Simulation summary

MACE-MPA-0 (machine-learned potential) run on Y4AuZn (P4/mmm) finished: bulk modulus K = 52 GPa
PBEsol run on Co2Ni2SnSi (Pmc21) finished: magnetization M = 0.00 Bohr magnetons per atom
B3LYP run on C10H10FeN4O10 (P-1), at 1.5 GPa finished: largest on-site spin moment = 3.571 Bohr magnetons
SCAN+rVV10 run on Ti3Ru2Cu (P-3m1) (remark: doubtful: it includes the strain energy of another functional's geometry) finished: ΔHf = -0.64 eV per atom
PBEsol run on Be8CoIrAl2 (P-4m2) finished: strong optical absorption onset E_onset at 10 μm⁻¹ = 1.048 eV, spectral reflectance at 589 nm = 49.19 %, 589 nm refractive index = 4.540, extinction coefficient at 589 nm = 2.248, 193 nm refractive index = 1.988, extinction coefficient at 193 nm = 2.672
PBEsol run on NaGaGeO4 (I-4) finished: hole effective mass mh* harmonically averaged over directions = 2.667 m0, VRH shear modulus G = 22.42 GPa, Hill-averaged Young's modulus = 58.05 GPa, single-crystal elastic constant C11 = 90.89 GPa, single-crystal elastic constant C12 = 32.89 GPa
SCAN+rVV10 run on AuIn2SnBi (P3m1) (remark: doubtful: it includes the strain energy of another functional's geometry) finished: ΔHf = -0.09 eV per atom
PET-OMAD-S (machine-learned potential) run on La4SbP2S (P2/m) finished: bulk modulus K = 70 GPa
r2SCAN run on Cd2TaN3 (C2/m), +2.4% uniaxial strain along [100] (remark: doubtful) finished: average electron effective mass = 0.30 m0
PBEsol run on FeCo4Pd2Pt3 (Pmm2), at 15 GPa finished: magnetization M = 1.18 Bohr magnetons per atom
rev-vdW-DF2 run on SnPt2O6 (C2/m), +3% shear strain between [001] and [010] finished: energy relative to the unstrained structure = 2.000 meV atom⁻¹, shear stress component = 1.720 GPa
N12 run on C6H6Cl2N2O (P-1) (remark: doubtful) finished: hole effective mass mh* harmonically averaged over directions = 3.776 m0
r2SCAN run on MnCo5Tl6 (Cmmm), -1% biaxial strain in the (001) plane finished: average DOS within approximately ±0.4 eV of the Fermi level = 0.597 states/eV per atom, spin polarisation of the electronic states near the Fermi level = -45.40 %, largest on-site spin moment = 4.087 Bohr magnetons
optB88-vdW run on Sc6AlGaO (P4/nmm) finished: average DOS within approximately ±0.4 eV of the Fermi level = 1.011 states/eV per atom
optPBE-vdW run on TiPtSi (Pnma) finished: ΔHf = -0.94 eV per atom
MS1 run on Ru3Cu2Co2 (C2/m) (remark: doubtful: it includes the strain energy of another functional's geometry) finished: ΔHf = 0.19 eV per atom
HSE06 run on ScInCS (P2/m), +1.5% uniaxial strain along [001] finished: average DOS within approximately ±0.2 eV of the Fermi level = 0.081 states/eV per atom
PBEsol run on MnAu4CuGa2 (P4/mmm) (remark: not the ground state; doubtful) finished: unit-cell parameter c = 5.860 Å
PET-OMat-S (machine-learned potential) run on VNi3AlGa (P4mm) finished: VRH shear modulus G = 62.08 GPa, Hill-averaged Young's modulus = 166.1 GPa, Poisson's ratio (Voigt–Reuss–Hill average) = 0.338, polycrystalline longitudinal sound velocity = 5.852 km/s, transverse sound velocity vt of the polycrystalline aggregate = 2.896 km/s, elastic Debye temperature θD = 421.5 K
PET-OMat-S+D3(BJ) (machine-learned potential) run on C2Cl4N3P (Cmcm), +0.75% biaxial strain in the (010) plane finished: energy relative to the unstrained structure = 0.118 meV atom⁻¹, average of the two in-plane principal stresses (tension taken as positive) = 0.122 GPa
PBEsol run on Pb3Be3S2Se4 (Cm), +0.75% uniaxial strain along [010] finished: strong optical absorption onset E_onset at 10 μm⁻¹ = 1.831 eV, spectral reflectance at 589 nm = 33.39 %, 589 nm refractive index = 3.611, extinction coefficient at 589 nm = 0.650, 193 nm refractive index = 1.635, extinction coefficient at 193 nm = 2.074
MACE-MPA-0 (machine-learned potential) run on Al7Sb5As2 (R3m) finished: lowest optical phonon frequency at Γ (imaginary shown as negative) = 29.54 cm^-1
MACE-MPA-0 (machine-learned potential) run on V2FePd5 (P-4m2) finished: lowest optical phonon frequency at Γ (imaginary shown as negative) = 100.7 cm^-1
PBEsol run on CoPt (P-3m1), +1% biaxial strain in the (0001) plane finished: atomic volume = 13.2 Å³/atom [observed: unstrained CoPt (P4/mmm): volume 13.34 Å³/atom (diffraction)]
PBEsol run on Rh6CoNiAl8 (I4/mmm), +3% biaxial strain in the (001) plane finished: calculated band gap Eg = 0.00 eV
PET-OMat-S (machine-learned potential) run on SmAuO3 (Pm-3m) finished: lowest optical phonon frequency at Γ (imaginary shown as negative) = -193.3 cm^-1
OFR2 run on YZr2Au3 (P4/mmm) finished: average DOS within approximately ±0.2 eV of the Fermi level = 1.012 states/eV per atom
PET-OMAD-S (machine-learned potential) run on ZnCl2, freestanding sheet, +0.75% biaxial strain in its plane finished: lowest optical phonon frequency at Γ (imaginary shown as negative) = 119.7 cm^-1
PBEsol run on CsScS2 (P63/mmc), at 1 GPa finished: atomic volume = 24.3 Å³/atom
PBEsol run on theta-Al2O3 (C2/m), +3.6% uniaxial strain along [100], other dimensions held finished: hole effective mass mh* harmonically averaged over directions = 4.181 m0, σ_uniaxial (tensile > 0) = 9.209 GPa
LDA run on ordered Sn0.5Si1.5O3 (R3), on the lattice of SnGe3O6 finished: average electron effective mass = 1.50 m0
PBEsol run on Li2O (Pnma), +0.75% uniaxial strain along [001] finished: atomic volume = 7.7 Å³/atom [observed: unstrained Li2O (Fm-3m): volume 8.22 Å³/atom (diffraction)]